Simulation summary

r2SCAN run on TiAl3-type Pd3V finished: slope of ln(magnetic moment) vs. ln(volume) = 2.39, inverse volume compressibility = 183 GPa; vs experimental value: Pd3V (alloy, Fm-3m): bulk modulus 179.7 GPa (ultrasonic sound velocities at 10 MHz)
r2SCAN run on GaPt6Ba2As (#166) finished: reflectivity for light of wavelength 450 nm = 50 %, reflectivity for light of wavelength 550 nm = 48 %, reflectivity for light of wavelength 633 nm = 49 %, reflectivity for light of wavelength 650 nm = 49 %